Computed values

PET-OMat-S (machine-learned potential) run on L12 TaCo3 in Pm-3m, cubic, ε_[001] = -1%, uniaxial finished: atomic volume = 12 A^3/atom; vs experiment: unstrained TaCo3 (Pm-3m): volume 12.36 Å³/atom (diffraction)